PBEsol predicts that a (001)-oriented surface of Pt2Ni5 (I4/mmm, tetragonal) (12.0 Å thin film) has a magnetization M of 0.55 μB per atom. r2SCAN gives the neutral V_P defect in a sheet of silicon phosphide (supercell of 64 atoms) an E_vac − EF of 5.42 eV. r2SCAN gives CuAlSTe (Cc, monoclinic) a calculated largest energy gap near the Fermi level of 1.823 eV and a calculated ε(lowest unoccupied) − ε(highest occupied) of 1.823 eV. PBEsol predicts that a (11-20)-oriented surface of InScO3 (R3m, rhombohedral) (5.1 Å thin film) has an electron affinity (EA) of 4.05 eV. HSE06 gives CrZnSF5 (P1, triclinic) a calculated largest energy gap near the Fermi level of 2.950 eV, a calculated ε(lowest unoccupied) − ε(highest occupied) of 2.950 eV and a largest atomic spin magnetic moment of 2.573 Bohr magnetons. HISS predicts that a (100)-oriented surface of Ag2Cu3 (P4/mmm, tetragonal) (4.2 Å thin film) has an E_vac − EF of 4.17 eV. HSE06 gives Ca4Mg (Cc) a DOS within ~0.4 eV of EF of 0.851 states/eV per atom. MACE-MPA-0 (machine-learned potential) gives Rh4Ni (R-3m, rhombohedral) an incompressibility of 265 GPa. TM gives a sheet of NbOBr2 (P-1) (2 layers) an E_vac − E_VBM of 5.73 eV. HSE06 gives NaBH4 (P42/nmc) a calculated lowest direct band-gap energy E_dir of 7.689 eV. AM05 gives ordered Ge0.375Sn0.625 (Fmm2, orthorhombic) (remark: doubtful: it includes the strain energy of another functional's geometry) a formation energy from the elements of 0.04 eV atom⁻¹. PBEsol gives Rb2CuAuCl2Br4 (I4/mmm, tetragonal) a volume of 29.0 A^3/atom. r2SCAN+SOC gives SrAuCuSi2 (I-4m2, tetragonal) a volume of 18.5 A^3/atom. HSE06 predicts that a (100)-oriented surface of rhodium sesquioxide(II) (3.6 Å thin film) has a calculated lowest direct band-gap energy E_dir of 1.827 eV. In experiments on bulk Rh2O3 (III, Pbca), the band gap is 1.2 eV. r2SCAN gives a (100)-oriented surface of FrLiHgSe2 (I-4m2, tetragonal) (6.6 Å thin film) an E_vac − E_VBM of 4.55 eV. rVV10 gives SnPt3S8 (P2/m, monoclinic) an incompressibility of 47 GPa. PBEsol predicts that Ca4CuAg3Te4F4 (I-42m, tetragonal) has a volume of 19.7 A^3/atom. PET-OMAD-S (machine-learned potential) gives the neutral Te_i defect in Y6ZnTe3S2 (C2/m, monoclinic) (vs. pure elements, 36 atoms/cell) (remark: doubtful: a label or description may not fit the structure that was computed) an E_form of 0.72 eV. HISS gives a (110)-oriented surface of Y3Ru2Au (P4/mmm, tetragonal) (9.6 Å thin film) (remark: doubtful: it includes the strain energy of another functional's geometry) a γ_surf of 1.60 J m⁻². HSE06 predicts that the neutral Pt_Al defect (next to 6 Al and 8 Ni) in PtNi5Al6 (Pmmm, orthorhombic) (vs. pure elements, 24 atoms/cell) (remark: doubtful: it includes the strain energy of another functional's geometry) has an E_form of 0.52 eV. LDA gives a (110)-oriented surface of HfTi2C3 (I4/mmm, tetragonal) (13.3 Å thin film) (remark: doubtful: it includes the strain energy of another functional's geometry) a γ_surf of 2.07 J m⁻². r2SCAN gives Ti2VSi6 (C222, orthorhombic) a formation energy from the elements of -0.50 eV atom⁻¹. MACE-MPA-0 (machine-learned potential) gives the Ag_Cd defect in CdZn4SeTe4 (Cm, monoclinic) (1 of 5 replaced) a substitution energy of 0.72 eV. LDA predicts that a (100)-oriented surface of germanium monoselenide (Imm2, orthorhombic) (11.3 Å thin film) (remark: doubtful: it includes the strain energy of another functional's geometry) has a γ_surf of 0.47 J m⁻². r2SCAN gives Nb4Ru5Zn (P4/mmm, tetragonal) a DOS within ~0.2 eV of EF of 0.949 states/eV per atom. PBEsol gives Mg substituting for Na (4-fold site) in Na10SrSn12 (I-43m) (1 in 20) a calculated largest energy gap near the Fermi level of 0.528 eV and a calculated ε(lowest unoccupied) − ε(highest occupied) of 0.000 eV. HSE06 gives Ga6NP3As2 (P1, triclinic) a calculated ε(lowest unoccupied) − ε(highest occupied) of 0.070 eV. r2SCAN predicts that the Cd_Si defect in Nb3Si2 (P4/mbm, tetragonal) (1 of 12 replaced) has an a-axis lattice constant of 6.785 Å, a c-axis lattice parameter of 3.506 Å, an average distance from the impurity site to the 9 nearest atoms of 2.738 Å and a relative variation of the volume per atom of 1.638 %. r2SCAN+SOC gives the W_Nb defect in HfNb2C3 (P-3m1, trigonal) (1 of 8 replaced) a DOS within ~0.4 eV of EF of 0.297 states/eV per atom. LDA predicts that Sn2PbSi3C4Ge2 (P1) (remark: doubtful: it includes the strain energy of another functional's geometry) has a mixing enthalpy with respect to Cm Sn3Si3C4Ge2 and Cm Pb3Si3C4Ge2 of 30.06 meV/atom. r2SCAN gives a (010)-oriented surface of Au3Sb2 (Ibam, orthorhombic) (5.7 Å thin film) a DOS within ~0.2 eV of EF of 0.579 states/eV per atom. r2SCAN predicts that SrGa2Te4 (Cccm, orthorhombic) has an a-axis lattice constant of 6.774 Å, a b of 11.79 Å, a c-axis lattice parameter of 11.85 Å, a mass density of 5.173 g/cc, a ⟨dNN⟩ of 2.756 Å and an average distance between Sr and its 8 nearest neighbours of 3.507 Å. Experimentally, it has a = 6.74, b = 11.621, c = 11.634 Å (diffraction, on the paper's own axes).